DFT results

formula, space group, case, method, remark, V/N [Å^3/atom], observed
rock-salt indium nitride, No. 225, -, rev-vdW-DF2, -, 13.1, InN (P63mc): volume 15.39 Å³/atom (diffraction)
hcp magnesium, -, uniaxially strained by +1.5% along [11-20], DFT-PBEsol, -, 22.5, unstrained Mg (P63/mmc): volume 23.24 Å³/atom (diffraction)
Fe3NRh, No. 221, +0.8% isotropic strain within the (111) plane, DFT-r2SCAN, doubtful, 11.3, -
MgZn3O4, Cm, Cm order, DFT (LDA), -, 11.4, -
TiMoN, Cmmm, -, PET-OMat-S (machine-learned potential), -, 12.3, -
TiW, No. 65, -, DFT-PBE, -, 16.1, -
MoW3, No. 225, -, EAM (force field), -, 15.9, -
L10 PtZn, -, +2% isotropic strain within the (001) plane, PET-OMat-S (machine-learned potential), -, 14.8, unstrained PtZn (P4/mmm): volume 14.40 Å³/atom (diffraction)